Calculated properties

- Ta2InBa4TlO12 (space group P4/m, #83): r2SCAN volume 14.6 Å³ per atom
- Ga3CoSi2O10 (space group P21212, #18): r2SCAN volume 11.3 Å³ per atom
- Ba6Cm2Mo3O18 (space group P-1, #2): r2SCAN+U volume 15.4 Å³ per atom
- CuPd2Sb (space group Fm-3m, #225): r2SCAN volume 15.7 Å³ per atom
- germanium dioxide (space group Pm, #6): r2SCAN volume 10.3 Å³ per atom [observed: GeO2 (P42/mnm): volume 9.22 Å³/atom (diffraction)]
- Sr16Co7PtMo8O48 (space group P-1): r2SCAN+U volume 12.5 Å³ per atom
- Ti3MoAl2 (space group P-3m1): r2SCAN volume 15.9 Å³ per atom
- CuNa2Sb (space group Cmcm, #63): r2SCAN+rVV10 volume 23.9 Å³ per atom
- Ba2ZnHfGeO3 (space group P4/nmm): r2SCAN volume 18.1 Å³ per atom
- OsRh7Ge4 (space group Pm): r2SCAN volume 13.9 Å³ per atom
- WTi4B2HTe (space group I4/mcm, #140): r2SCAN volume 12.6 Å³ per atom
- GaPbF7 (space group Imma, #74): SCAN volume 15.7 Å³ per atom